Simulation summary

Formula	Symmetry	measured	Functional	Remark	Result
trigonal TiWC	P3m1, No. 156	-	MACE-MPA-0 (machine-learned potential)	-	polycrystalline shear modulus in the Voigt-Reuss-Hill approximation 110.9 GPa; Young's modulus (Voigt–Reuss–Hill average) 291.5 GPa; C$_{11}$ 450.1 GPa; C$_{12}$ 182.2 GPa; C$_{13}$ 152.3 GPa; C$_{33}$ 487.0 GPa
monoclinic NiMo$_{3}$	P2/m, No. 10	-	EAM (force field)	-	polycrystalline shear modulus in the Voigt-Reuss-Hill approximation 91.85 GPa; Young's modulus (Voigt–Reuss–Hill average) 236.7 GPa; ν$_{VRH}$ 0.289; longitudinal wave velocity of the polycrystalline aggregate 5.670 km/s; S-wave velocity of the polycrystalline material 3.090 km/s; elastic-constant Debye temperature T$_{D}$ 416.5 K
Ga5AlP3As3	Cm	-	PET-OMat-S (machine-learned potential)	-	polycrystalline shear modulus in the Voigt-Reuss-Hill approximation 42.89 GPa; Young's modulus (Voigt–Reuss–Hill average) 106.1 GPa
wurtzite SiGe	-	-	LDA	-	polycrystalline shear modulus in the Voigt-Reuss-Hill approximation 62.03 GPa; Young's modulus (Voigt–Reuss–Hill average) 150.0 GPa; C$_{11}$ 179.4 GPa; C$_{12}$ 46.63 GPa; C$_{13}$ 29.29 GPa
Cd3SSeTe	P3m1	-	PBE	-	polycrystalline shear modulus in the Voigt-Reuss-Hill approximation 14.19 GPa; Young's modulus (Voigt–Reuss–Hill average) 38.35 GPa; C$_{11}$ 65.33 GPa; C$_{12}$ 33.38 GPa; C$_{13}$ 29.14 GPa; C$_{33}$ 72.49 GPa
trigonal HfTaAlC	P$\bar{3}$m1, No. 164	-	PET-OMat-S (machine-learned potential)	-	polycrystalline shear modulus in the Voigt-Reuss-Hill approximation 103.7 GPa; Young's modulus (Voigt–Reuss–Hill average) 254.4 GPa; C$_{11}$ 286.9 GPa; C$_{12}$ 79.47 GPa; C$_{13}$ 96.66 GPa; C$_{33}$ 275.3 GPa
FePtPd3Ni3	P-4m2	-	EAM (force field)	-	polycrystalline shear modulus in the Voigt-Reuss-Hill approximation 50.27 GPa; Young's modulus (Voigt–Reuss–Hill average) 137.7 GPa; C$_{11}$ 205.8 GPa; C$_{12}$ 164.4 GPa; C$_{13}$ 155.3 GPa; C$_{33}$ 215.8 GPa
CrFe2Co2Ni7	P-4m2	-	MACE-MPA-0 (machine-learned potential)	-	polycrystalline shear modulus in the Voigt-Reuss-Hill approximation 107.9 GPa; Young's modulus (Voigt–Reuss–Hill average) 275.1 GPa; C$_{11}$ 304.0 GPa; C$_{12}$ 152.1 GPa; C$_{13}$ 154.6 GPa; C$_{33}$ 301.4 GPa
rhombohedral ScAl$_{2}$InO$_{6}$	R3, No. 146	-	MACE-MPA-0 (machine-learned potential)	-	polycrystalline shear modulus in the Voigt-Reuss-Hill approximation 96.72 GPa; Young's modulus (Voigt–Reuss–Hill average) 243.8 GPa; C$_{11}$ 356.2 GPa; C$_{12}$ 151.8 GPa; C$_{13}$ 85.98 GPa; C$_{33}$ 228.1 GPa
cubic BaTiO$_{3}$	-	Young's modulus = 120 GPa (cubic, ceramic, above Tc), C11 = 214 GPa (cubic), C12 = 140 GPa (cubic), C44 = 108 GPa (cubic, single crystal, paraelectric phase); BaTiO3 (tetragonal, P4mm): shear modulus = 67 GPa (293 K, polycrystal average from single-crystal data)	MACE-MPA-0 (machine-learned potential)	-	polycrystalline shear modulus in the Voigt-Reuss-Hill approximation 104.8 GPa; Young's modulus (Voigt–Reuss–Hill average) 261.5 GPa; C$_{11}$ 285.3 GPa; C$_{12}$ 115.9 GPa; C$_{44}$ 120.9 GPa
monoclinic La$_{4}$AgAlSn$_{2}$	C2/m, No. 12	-	PET-OMAD-S (machine-learned potential)	-	polycrystalline shear modulus in the Voigt-Reuss-Hill approximation 21.84 GPa; Young's modulus (Voigt–Reuss–Hill average) 58.50 GPa; ν$_{VRH}$ 0.339; longitudinal wave velocity of the polycrystalline aggregate 3.556 km/s; S-wave velocity of the polycrystalline material 1.753 km/s; elastic-constant Debye temperature T$_{D}$ 195.1 K
trigonal Sn$_{2}$CdSeTe$_{2}$	P3m1, No. 156	-	SevenNet-0 (machine-learned potential)	-	polycrystalline shear modulus in the Voigt-Reuss-Hill approximation 14.30 GPa; Young's modulus (Voigt–Reuss–Hill average) 38.63 GPa; C$_{11}$ 56.78 GPa; C$_{12}$ 34.15 GPa; C$_{13}$ 36.08 GPa; C$_{33}$ 62.56 GPa
trigonal ZrSe$_{2}$	P$\bar{3}$m1, No. 164	-	PBE+D3(BJ)	-	polycrystalline shear modulus in the Voigt-Reuss-Hill approximation 26.66 GPa; Young's modulus (Voigt–Reuss–Hill average) 64.00 GPa; C$_{11}$ 110.5 GPa; C$_{12}$ 22.15 GPa; C$_{13}$ 8.76 GPa; C$_{33}$ 48.68 GPa
cubic Ca$_{3}$ZnS$_{4}$	Pm$\bar{3}$m, No. 221	-	PBEsol	-	polycrystalline shear modulus in the Voigt-Reuss-Hill approximation 39.92 GPa; Young's modulus (Voigt–Reuss–Hill average) 99.49 GPa; C$_{11}$ 140.0 GPa; C$_{12}$ 27.98 GPa; C$_{44}$ 31.73 GPa; ν$_{VRH}$ 0.246
rhombohedral Bi$_{2}$Sb$_{2}$S$_{3}$Te$_{3}$	R3m, No. 160	-	SevenNet-0+D3(BJ) (machine-learned potential)	-	polycrystalline shear modulus in the Voigt-Reuss-Hill approximation 11.41 GPa; Young's modulus (Voigt–Reuss–Hill average) 31.48 GPa; ν$_{VRH}$ 0.380
rhombohedral InAlB$_{2}$N$_{4}$	R3m, No. 160	-	PET-OMAD-S (machine-learned potential)	-	polycrystalline shear modulus in the Voigt-Reuss-Hill approximation 63.72 GPa; Young's modulus (Voigt–Reuss–Hill average) 174.0 GPa; C$_{11}$ 264.0 GPa; C$_{12}$ 214.7 GPa; C$_{13}$ 106.5 GPa; C$_{33}$ 600.7 GPa
Zn4SnSiO8	F-43m	-	SevenNet-l3i5 (machine-learned potential)	-	polycrystalline shear modulus in the Voigt-Reuss-Hill approximation 38.85 GPa; Young's modulus (Voigt–Reuss–Hill average) 107.5 GPa; C$_{11}$ 181.4 GPa; C$_{12}$ 140.7 GPa; C$_{44}$ 59.79 GPa; ν$_{VRH}$ 0.384
tetragonal Li$_{2}$CdGeSe$_{4}$	I$\bar{4}$2m, No. 121	-	PBE	-	polycrystalline shear modulus in the Voigt-Reuss-Hill approximation 14.49 GPa; Young's modulus (Voigt–Reuss–Hill average) 37.98 GPa; C$_{11}$ 50.36 GPa; C$_{12}$ 32.33 GPa; C$_{13}$ 25.24 GPa
trigonal GeZrCSn	P3m1, No. 156	-	PET-OMat-S (machine-learned potential)	-	polycrystalline shear modulus in the Voigt-Reuss-Hill approximation 33.27 GPa; Young's modulus (Voigt–Reuss–Hill average) 88.34 GPa; C$_{11}$ 120.9 GPa; C$_{12}$ 56.87 GPa; C$_{13}$ 58.56 GPa; C$_{33}$ 197.9 GPa
rhombohedral TiTaW$_{2}$Mo$_{4}$	R$\bar{3}$m, No. 166	-	EAM (force field)	-	polycrystalline shear modulus in the Voigt-Reuss-Hill approximation 108.5 GPa; Young's modulus (Voigt–Reuss–Hill average) 284.1 GPa; C$_{11}$ 395.2 GPa; C$_{12}$ 175.8 GPa; C$_{13}$ 170.1 GPa; C$_{33}$ 400.7 GPa
trigonal MgSnAs$_{2}$	P3m1, No. 156	-	revPBE	doubtful	polycrystalline shear modulus in the Voigt-Reuss-Hill approximation 16.77 GPa; Young's modulus (Voigt–Reuss–Hill average) 44.07 GPa; C$_{11}$ 69.39 GPa; C$_{12}$ 37.28 GPa; C$_{13}$ 19.61 GPa; C$_{33}$ 66.80 GPa
monoclinic W$_{2}$GeSi$_{3}$	P2/m, No. 10	-	PET-OMat-S (machine-learned potential)	-	polycrystalline shear modulus in the Voigt-Reuss-Hill approximation 147.0 GPa; Young's modulus (Voigt–Reuss–Hill average) 354.8 GPa; ν$_{VRH}$ 0.206; longitudinal wave velocity of the polycrystalline aggregate 6.212 km/s; S-wave velocity of the polycrystalline material 3.779 km/s; elastic-constant Debye temperature T$_{D}$ 514.5 K
V4Si3Ge	Pmmm	-	PET-OMAD-S (machine-learned potential)	-	polycrystalline shear modulus in the Voigt-Reuss-Hill approximation 76.19 GPa; Young's modulus (Voigt–Reuss–Hill average) 198.3 GPa
rock-salt MgS	Fm-3m	-	PBEsol	-	polycrystalline shear modulus in the Voigt-Reuss-Hill approximation 55.08 GPa; Young's modulus (Voigt–Reuss–Hill average) 134.0 GPa; C$_{11}$ 154.0 GPa; C$_{12}$ 40.96 GPa; C$_{44}$ 54.15 GPa
monoclinic SnGe$_{3}$Si$_{2}$N$_{8}$	Pm, No. 6	-	PET-OMAD-S (machine-learned potential)	-	polycrystalline shear modulus in the Voigt-Reuss-Hill approximation 76.44 GPa; Young's modulus (Voigt–Reuss–Hill average) 198.5 GPa; ν$_{VRH}$ 0.298; Vickers hardness (empirical model) 11.54 GPa; longitudinal wave velocity of the polycrystalline aggregate 7.394 km/s; S-wave velocity of the polycrystalline material 3.966 km/s
cubic HfPd$_{5}$	F$\bar{4}$3m, No. 216	-	PET-OMat-S (machine-learned potential)	-	polycrystalline shear modulus in the Voigt-Reuss-Hill approximation 57.01 GPa; Young's modulus (Voigt–Reuss–Hill average) 153.3 GPa; C$_{11}$ 229.7 GPa; C$_{12}$ 131.0 GPa; C$_{44}$ 62.78 GPa
trigonal In$_{6}$N$_{3}$P$_{2}$As	P3m1, No. 156	-	MACE-MPA-0 (machine-learned potential)	-	polycrystalline shear modulus in the Voigt-Reuss-Hill approximation 26.94 GPa; Young's modulus (Voigt–Reuss–Hill average) 72.17 GPa; C$_{11}$ 117.3 GPa; C$_{12}$ 55.35 GPa; C$_{13}$ 50.26 GPa; C$_{33}$ 127.5 GPa
orthorhombic Al$_{8}$As$_{7}$Bi	Pmm2, No. 25	-	PBEsol	-	polycrystalline shear modulus in the Voigt-Reuss-Hill approximation 36.67 GPa; Young's modulus (Voigt–Reuss–Hill average) 93.16 GPa; ν$_{VRH}$ 0.270; longitudinal wave velocity of the polycrystalline aggregate 5.315 km/s; S-wave velocity of the polycrystalline material 2.983 km/s
orthorhombic YScInN$_{3}$	Pmmm, No. 47	-	PET-MAD-S 1.6+D3(BJ) (machine-learned potential)	-	polycrystalline shear modulus in the Voigt-Reuss-Hill approximation 114.8 GPa; Young's modulus (Voigt–Reuss–Hill average) 285.2 GPa; ν$_{VRH}$ 0.242; longitudinal wave velocity of the polycrystalline aggregate 7.320 km/s; S-wave velocity of the polycrystalline material 4.270 km/s; elastic-constant Debye temperature T$_{D}$ 603.1 K
orthorhombic Fe$_{3}$MnNi$_{2}$B$_{6}$	Amm2, No. 38	-	MACE-MPA-0 (machine-learned potential)	-	polycrystalline shear modulus in the Voigt-Reuss-Hill approximation 141.8 GPa; Young's modulus (Voigt–Reuss–Hill average) 349.6 GPa
cubic perovskite CsCdF3	-	shear modulus = 28.5 GPa (single crystal), C11 = 107.8 GPa (elastic wave velocities), C12 = 40.5 GPa (elastic wave velocities), C44 = 25 GPa (elastic wave velocities), Poisson's ratio = 0.307 (perovskite (cubic), 298 K, Hill average from single-crystal constants, ultrasonic pulse)	PET-MAD-S 1.6 (machine-learned potential)	-	polycrystalline shear modulus in the Voigt-Reuss-Hill approximation 26.73 GPa; Young's modulus (Voigt–Reuss–Hill average) 70.14 GPa; C$_{11}$ 106.6 GPa; C$_{12}$ 39.90 GPa; C$_{44}$ 23.05 GPa; ν$_{VRH}$ 0.312
rhombohedral Mg$_{2}$SnGeO$_{6}$	R3, No. 146	-	rigid-ion Morse (force field)	-	polycrystalline shear modulus in the Voigt-Reuss-Hill approximation 78.95 GPa; Young's modulus (Voigt–Reuss–Hill average) 204.3 GPa; C$_{11}$ 328.7 GPa; C$_{12}$ 130.3 GPa; C$_{13}$ 85.14 GPa; C$_{33}$ 251.2 GPa